First-principles data

| compound | symmetry | case | functional | remark | result | lab value |
|---|---|---|---|---|---|---|
| MoSSe | P-6m2 | -0.8% biaxial strain in the (0001) plane | PBE+D3(BJ) | - | lattice constant a 3.185 Å; lattice constant c 12.44 Å; density 6.293 g/cm³; mean distance to the nearest neighbour 2.459 Å; shortest distance from Se to its first shell of neighbours 2.511 Å; longest distance from Se to its first shell of neighbours 2.511 Å | - |
| Sr3ZrHfTiO9 | Amm2 | - | DFT-r2SCAN | - | lattice constant a 4.065 Å; lattice constant b 5.733 Å; lattice constant c 17.25 Å; density 5.987 g/cm³; mean distance to the nearest neighbour 2.134 Å; shortest distance from Sr to its first shell of neighbours 2.656 Å | - |
| SrCaTi₂O₆ | No. 123 | pressure: 7.5 GPa | DFT-PBE | - | lattice constant a 3.860 Å; lattice constant c 7.716 Å; density 4.613 g/cm³; mean distance to the nearest neighbour 2.082 Å; shortest distance from O to its first shell of neighbours 1.905 Å; longest distance from O to its first shell of neighbours 1.953 Å | - |
| MnP-type NiSi | Pnma | -1% biaxial strain in the (001) plane | DFT-r2SCAN | - | lattice constant a 5.091 Å; lattice constant b 3.276 Å; lattice constant c 5.642 Å; density 6.125 g/cm³; mean distance to the nearest neighbour 2.258 Å; shortest distance from Ni to its first shell of neighbours 2.258 Å | NiSi (Pnma): a = 5.182, b = 3.334, c = 5.619 Å (powder X-ray diffraction, on the paper's own axes); unstrained NiSi (B31 (MnP type), Pnma): density = 5.86 g/cm³ |
| FePtGa₂ | No. 123 | - | DFT-PBEsol | - | lattice constant a 2.976 Å; lattice constant c 5.872 Å; density 12.46 g/cm³; mean distance to the nearest neighbour 2.525 Å | - |
| RbAu3Se2 | P-3m1 | - | DFT-PBEsol | - | lattice constant a 6.012 Å; lattice constant c 5.372 Å; density 8.238 g/cm³; mean distance to the nearest neighbour 2.648 Å; shortest distance from Se to its first shell of neighbours 2.458 Å; longest distance from Se to its first shell of neighbours 2.458 Å | a = 6.112 Å (single crystal, single-crystal diffraction) |
| VNCl | Cmmm | at 4 GPa | DFT-PBE | - | lattice constant a 6.293 Å; lattice constant b 8.619 Å; lattice constant c 2.967 Å; density 4.144 g/cm³; mean distance to the nearest neighbour 2.049 Å; shortest distance from N to its first shell of neighbours 1.869 Å | - |
| Pd₃Sn | No. 59 | - | DFT-PBEsol | - | lattice constant a 4.591 Å; lattice constant b 5.714 Å; lattice constant c 4.782 Å; density 11.60 g/cm³; mean distance to the nearest neighbour 2.773 Å; shortest distance from Sn to its first shell of neighbours 2.772 Å | - |
| δ′-Ti₂N | - | biaxially strained by -0.75% in the (001) plane | DFT-PBEsol | - | lattice constant a 4.077 Å; lattice constant c 8.813 Å; density 4.976 g/cm³; mean distance to the nearest neighbour 2.037 Å; shortest distance from Ti to its first shell of neighbours 2.037 Å; longest distance from Ti to its first shell of neighbours 2.045 Å | unstrained Ti2N (P42/mnm): density = 4.913 g/cm³ (X-ray density); unstrained Ti2N (δ', I41/amd): a = 4.14, c = 8.805 Å (298 K, nominal composition, outside single-phase range) |
| BiNb₂SbS₄ | No. 164 | biaxially strained by +1% in the (0001) plane | DFT-PBE | - | lattice constant a 3.420 Å; lattice constant c 17.37 Å; density 6.087 g/cm³; mean distance to the nearest neighbour 2.575 Å; shortest distance from Sb to its first shell of neighbours 2.772 Å; longest distance from Sb to its first shell of neighbours 2.772 Å | - |
| Si₃P₄ | No. 176 | pressure: 2 GPa | DFT-PBE | - | lattice constant a 9.711 Å; lattice constant c 3.658 Å; density 2.314 g/cm³; mean distance to the nearest neighbour 2.243 Å; shortest distance from P to its first shell of neighbours 2.241 Å; longest distance from P to its first shell of neighbours 2.251 Å | - |
| ordered Si₀.₅Ge₀.₅ | No. 4 | - | DFT-r2SCAN | - | lattice constant a 11.10 Å; lattice constant b 5.550 Å; lattice constant c 11.10 Å; density 3.914 g/cm³; mean distance to the nearest neighbour 2.379 Å; β of the conventional cell 90.01 ° | - |
| Ga₃Al₂B₃N₈ | No. 25 | - | PBE+D3(BJ) | - | lattice constant a 2.857 Å; lattice constant b 6.643 Å; lattice constant c 10.38 Å; density 3.436 g/cm³; mean distance to the nearest neighbour 1.625 Å | - |
| ordered GaTe₀.₅Se₀.₅ | No. 187 | pressure: 1 GPa | PBE+D3(BJ) | - | lattice constant a 3.911 Å; lattice constant c 15.80 Å; density 5.489 g/cm³; mean distance to the nearest neighbour 2.500 Å; shortest distance from Ga to its first shell of neighbours 2.417 Å; longest distance from Ga to its first shell of neighbours 2.630 Å | - |
| Ta₂Nb₃MoC₆ | No. 156 | biaxially strained by -2% in the (112̄0) plane | DFT-PBEsol | - | lattice constant a 3.097 Å; lattice constant c 15.00 Å; density 10.61 g/cm³; mean distance to the nearest neighbour 2.163 Å; shortest distance from Ta to its first shell of neighbours 2.160 Å; longest distance from Ta to its first shell of neighbours 2.207 Å | - |
| γ-GaSe | R3m | +0.75% biaxial strain in the (0001) plane | PBE+D3(BJ) | - | lattice constant a 3.808 Å; lattice constant c 23.68 Å; density 4.982 g/cm³; mean distance to the nearest neighbour 2.471 Å; shortest distance from Se to its first shell of neighbours 2.490 Å; longest distance from Se to its first shell of neighbours 2.491 Å | unstrained GaSe (hexagonal): density = 5.03 g/cm³ (300 K); unstrained GaSe (hexagonal, c = 23.86 polytype, R3m): a = 3.74, c = 23.86 Å |
| InBAsSb | No. 25 | pressure: 3 GPa | DFT-r2SCAN | - | lattice constant a 3.448 Å; lattice constant b 4.103 Å; lattice constant c 6.178 Å; density 6.125 g/cm³; mean distance to the nearest neighbour 2.273 Å; shortest distance from In to its first shell of neighbours 2.600 Å | - |
| NiCuIn | No. 156 | - | DFT-PBEsol | - | lattice constant a 2.939 Å; lattice constant c 11.69 Å; density 9.000 g/cm³; mean distance to the nearest neighbour 2.536 Å | - |
| SBr | No. 41 | - | r²SCAN+D3(BJ) | - | lattice constant a 13.82 Å; lattice constant b 6.604 Å; lattice constant c 5.101 Å; density 3.196 g/cm³; mean distance to the nearest neighbour 2.100 Å | a = 13.49, b = 6.788, c = 5.245 Å (diffraction, on the paper's own axes) |
| Si5C3 | Pm | - | DFT-r2SCAN | - | lattice constant a 4.992 Å; lattice constant b 2.764 Å; lattice constant c 6.939 Å; density 3.137 g/cm³; mean distance to the nearest neighbour 1.850 Å; β of the conventional cell 102.7 ° | - |
| TaMoS₃Se | No. 156 | biaxially strained by +2% in the (0001) plane | PBE+D3(BJ) | - | lattice constant a 3.322 Å; lattice constant c 12.12 Å; density 6.479 g/cm³; mean distance to the nearest neighbour 2.471 Å; shortest distance from Mo to its first shell of neighbours 2.441 Å; longest distance from Mo to its first shell of neighbours 2.441 Å | - |
| ordered GaP₀.₂₅As₀.₇₅ | No. 156 | - | DFT-PBE | - | lattice constant a 4.008 Å; lattice constant c 13.21 Å; density 4.830 g/cm³; mean distance to the nearest neighbour 2.447 Å; shortest distance from Ga to its first shell of neighbours 2.399 Å; longest distance from Ga to its first shell of neighbours 2.496 Å | - |
| FeCoNi2 | Pmm2 | -1% biaxial strain in the (001) plane | DFT-PBEsol | - | lattice constant a 3.447 Å; lattice constant b 3.456 Å; lattice constant c 7.047 Å; density 9.186 g/cm³; mean distance to the nearest neighbour 2.441 Å; shortest distance from Co to its first shell of neighbours 2.440 Å | - |
| Cs2RbBiF6 | Fm-3m | - | DFT-r2SCAN | - | lattice constant a 9.810 Å; density 4.745 g/cm³; mean distance to the nearest neighbour 2.539 Å | a = 9.72 Å (diffraction) |
| ordered Ga₀.₈Al₀.₂P | No. 44 | biaxially strained by -3.6% in the (001) plane | DFT-PBE | - | lattice constant a 3.755 Å; lattice constant b 18.77 Å; lattice constant c 5.670 Å; density 3.830 g/cm³; mean distance to the nearest neighbour 2.350 Å; shortest distance from Al to its first shell of neighbours 2.350 Å | - |
| Al₃B₅N₈ | No. 38 | - | r²SCAN+D3(BJ) | - | lattice constant a 2.665 Å; lattice constant b 13.75 Å; lattice constant c 9.486 Å; density 2.360 g/cm³; mean distance to the nearest neighbour 1.507 Å; shortest distance from B to its first shell of neighbours 1.422 Å | - |
| GaAl₂N₂P | No. 4 | under uniaxial strain of +2% in the [100] direction | DFT-PBE | - | lattice constant a 5.973 Å; lattice constant b 5.452 Å; lattice constant c 5.863 Å; density 3.673 g/cm³; mean distance to the nearest neighbour 2.013 Å; shortest distance from P to its first shell of neighbours 2.351 Å | - |
| Ti₂Ni₂GeSi₃ | No. 6 | biaxially strained by +2% in the (001) plane | DFT-PBE | - | lattice constant a 6.029 Å; lattice constant b 2.963 Å; lattice constant c 6.462 Å; density 5.324 g/cm³; mean distance to the nearest neighbour 2.433 Å; shortest distance from Ti to its first shell of neighbours 2.591 Å | - |
| PdCo | R-3m | - | DFT-PBEsol | not the ground state | lattice constant a 2.644 Å; lattice constant c 12.62 Å; density 10.78 g/cm³; mean distance to the nearest neighbour 2.600 Å; shortest distance from Co to its first shell of neighbours 2.600 Å; longest distance from Co to its first shell of neighbours 2.644 Å | - |
| Al₂Cu | No. 164 | biaxially strained by -2% in the (0001) plane | DFT-PBEsol | - | lattice constant a 2.775 Å; lattice constant c 6.257 Å; density 4.675 g/cm³; mean distance to the nearest neighbour 2.547 Å; shortest distance from Al to its first shell of neighbours 2.547 Å; longest distance from Al to its first shell of neighbours 2.801 Å | unstrained Al2Cu (θ, I4/mcm): density = 4.36 g/cm³ |
| orthorhombic PtSi | No. 62 | - | DFT-PBE | - | lattice constant a 5.657 Å; lattice constant b 3.635 Å; lattice constant c 5.978 Å; density 12.06 g/cm³; mean distance to the nearest neighbour 2.437 Å; shortest distance from Si to its first shell of neighbours 2.437 Å | a = 5.595, b = 3.603, c = 5.932 Å (diffraction, on the paper's own axes), density = 12.4 g/cm³ (orthorhombic, 298 K) |
| Mn2OSe | P-4m2 | -2% biaxial strain in the (001) plane | DFT-PBEsol | - | lattice constant a 3.578 Å; lattice constant c 4.853 Å; density 5.477 g/cm³; mean distance to the nearest neighbour 2.066 Å; shortest distance from Se to its first shell of neighbours 2.462 Å; longest distance from Se to its first shell of neighbours 2.462 Å | - |